Within Boltzmann equation in r2SCAN, scheelite HfGeO4 is found to have a coherence fraction κ_C/(κ_P + κ_C) at 300 K from r2SCAN BTE calculations of 3.00 %, a κ_ph anisotropy ratio (max/min, 300 K, r2SCAN-BTE) of 1.42, a minimum over directions of the lattice thermal conductivity κ_l at 300 K from r2SCAN Boltzmann transport of 9.71 W/mK, a ⟨Γ/ω⟩ (phonon BTE, r2SCAN, 300 K) of 1.08 % and an average lattice thermal conductivity at 300 K (r2SCAN) of 12.4 W/mK.
Within Boltzmann equation in r2SCAN, EuIr4In2Ge4 (I-42m) is found to have a coherence fraction κ_C/(κ_P + κ_C) at 300 K from r2SCAN BTE calculations of 5.00 % and an average frequency-normalised phonon broadening at 300 K at the r2SCAN level of 1.8 %.
tetragonal Cu2MgGeTe4 (I-42m, tetragonal) was studied in Boltzmann equation in r2SCAN, where its coherence fraction κ_C/(κ_P + κ_C) at 300 K from r2SCAN BTE calculations equals 1.29 %, its κ_ph anisotropy ratio (max/min, 300 K, r2SCAN-BTE) equals 1.23, its κ_lat along the lowest-conductivity axis (T = 300 K, r²SCAN) equals 5.51 W/mK, its ⟨Γ/ω⟩ (phonon BTE, r2SCAN, 300 K) equals 1.40 % and its directionally averaged lattice thermal conductivity κ_L at 300 K from the r2SCAN phonon BTE equals 6.38 W/mK.
Within Boltzmann equation in r2SCAN+rVV10, trigonal Li3LaBi2 (P-3m1, trigonal) is found to have a coherence fraction κ_C/(κ_P + κ_C) at 300 K from r2SCAN BTE calculations of 1.91 %, a κ_L,max/κ_L,min (r2SCAN+vdW, 300 K) of 1.31, a lowest directional κ_L at 300 K (r2SCAN+vdW) of 3.52 W/mK, a mean relative phonon linewidth at 300 K (dispersion-corrected r2SCAN) of 2.0 % and a directionally averaged lattice thermal conductivity κ_L at 300 K from the r2SCAN phonon BTE of 4.25 W/mK.
Within Boltzmann equation in r2SCAN+rVV10, CuBeGaSe3 (Cm) is found to have a coherence fraction κ_C/(κ_P + κ_C) at 300 K from r2SCAN BTE calculations of 0.54 %, a κ_ph anisotropy ratio (max/min, 300 K, r2SCAN-BTE) of 1.29, a minimum over directions of the lattice thermal conductivity κ_l at 300 K from r2SCAN Boltzmann transport of 10.14 W/mK, a ⟨Γ/ω⟩ (phonon BTE, r2SCAN, 300 K) of 1.12 % and a directionally averaged lattice thermal conductivity κ_L at 300 K from the r2SCAN phonon BTE of 11.59 W/mK.
Within Boltzmann equation in r2SCAN+rVV10, CuAlTe2 (I-42d) is found to have a coherence fraction κ_C/(κ_P + κ_C) at 300 K from r2SCAN BTE calculations of 1.00 %, a κ_ph anisotropy ratio (max/min, 300 K, r2SCAN-BTE) of 1.03, a minimum over directions of the lattice thermal conductivity κ_l at 300 K from r2SCAN Boltzmann transport of 10.71 W/mK, a mean relative phonon linewidth at 300 K (dispersion-corrected r2SCAN) of 0.9 % and a directionally averaged lattice thermal conductivity κ_L at 300 K from the r2SCAN phonon BTE of 10.94 W/mK. In the lab, it shows a thermal conductivity of 0.032 W/(cm K) (chalcopyrite).
monoclinic WO3 (P21/c, monoclinic) was studied in Boltzmann equation in r2SCAN, where its coherence fraction κ_C/(κ_P + κ_C) at 300 K from r2SCAN BTE calculations equals 11.24 %, its κ_ph anisotropy ratio (max/min, 300 K, r2SCAN-BTE) equals 1.89, its κ_lat along the lowest-conductivity axis (T = 300 K, r²SCAN) equals 5.30 W/mK, its ⟨Γ/ω⟩ (phonon BTE, r2SCAN, 300 K) equals 1.84 % and its directionally averaged lattice thermal conductivity κ_L at 300 K from the r2SCAN phonon BTE equals 7.07 W/mK.
wurtzite MgTe was studied in Boltzmann equation in r2SCAN, where its coherence fraction κ_C/(κ_P + κ_C) at 300 K from r2SCAN BTE calculations equals 0.00 %, its κ_ph anisotropy ratio (max/min, 300 K, r2SCAN-BTE) equals 1.21, its κ_lat along the lowest-conductivity axis (T = 300 K, r²SCAN) equals 15.1 W/mK, its ⟨Γ/ω⟩ (phonon BTE, r2SCAN, 300 K) equals 0.90 % and its directionally averaged lattice thermal conductivity κ_L at 300 K from the r2SCAN phonon BTE equals 16.13 W/mK.
Within Boltzmann equation in r2SCAN, tetragonal CuHg2AlS4 (I-4, tetragonal) is found to have a coherence fraction κ_C/(κ_P + κ_C) at 300 K from r2SCAN BTE calculations of 13.77 %, a κ_ph anisotropy ratio (max/min, 300 K, r2SCAN-BTE) of 1.02, a minimum over directions of the lattice thermal conductivity κ_l at 300 K from r2SCAN Boltzmann transport of 0.85 W/mK, a ⟨Γ/ω⟩ (phonon BTE, r2SCAN, 300 K) of 4.69 % and an average lattice thermal conductivity at 300 K (r2SCAN) of 0.858 W/mK.
tetragonal Li3MnO3 (P42/mnm, tetragonal) was studied in Boltzmann equation in r2SCAN, where its coherence fraction κ_C/(κ_P + κ_C) at 300 K from r2SCAN BTE calculations equals 18.17 % and its average frequency-normalised phonon broadening at 300 K at the r2SCAN level equals 6.0 %.
Within Boltzmann equation in r2SCAN+rVV10, orthorhombic Sr3AlSb3 (Cmce, orthorhombic) is found to have a coherence fraction κ_C/(κ_P + κ_C) at 300 K from r2SCAN BTE calculations of 10.65 %, a κ_ph anisotropy ratio (max/min, 300 K, r2SCAN-BTE) of 1.29, a minimum over directions of the lattice thermal conductivity κ_l at 300 K from r2SCAN Boltzmann transport of 1.35 W/mK, a ⟨Γ/ω⟩ (phonon BTE, r2SCAN, 300 K) of 1.39 % and an average κ_lat (r2SCAN+vdW, 300 K) of 1.53 W/mK. In experiments on it, the thermal conductivity is 1.1 W/(m K) (polycrystal, 297 K, less the electrons' part).
Within Boltzmann equation in r2SCAN+rVV10, 1T-PdSe2 is found to have a coherence fraction κ_C/(κ_P + κ_C) at 300 K from r2SCAN BTE calculations of 0.34 % and a ⟨Γ/ω⟩ (phonon BTE, r2SCAN, 300 K) of 0.53 %.